Simulation summary

- scheelite-type NaO4I [I41/a], -3% biaxial strain in the (001) plane: PBE (remark: without LO-TO splitting) highest phonon wavenumber at q = 0 (without LO–TO splitting) 805 cm^-1; vs experimental value: unstrained NaO4I (I41/a): highest zone-centre phonon = 847.3 cm⁻¹ (powder, 293 K, Raman)
- NbAs [I4$_1$md]: PET-OMat-S (machine-learned potential) second-order elastic constant C$_{44}$ 92.95 GPa, ν$_{VRH}$ 0.272, polycrystalline longitudinal sound velocity 5.950 km/s, speed of sound (shear waves, polycrystal) 3.328 km/s, elastic Debye temperature θ$_D$ 421.9 K; vs experimental value: Debye temperature = 450 K (Weyl semimetal phase, single crystal, calorimetric, thermal relaxation calorimetry)
- MgHfHg$_6$ [P$\bar{6}$m2], -1.5% [0001] uniaxial strain: r²SCAN cell length a 6.470 Å, cell parameter along the c axis 4.736 Å, theoretical density 13.60 g/cm3, mean nearest-neighbour (NN) spacing 2.987 Å, shortest Hg nearest-neighbour distance 2.984 Å, distance from Hg to its farthest first-shell neighbor 3.326 Å
- CoPt$_2$NiSi$_2$ [R3m], external pressure of 6 GPa: r²SCAN average DOS within approximately ±0.2 eV of the Fermi level 0.589 states/eV per atom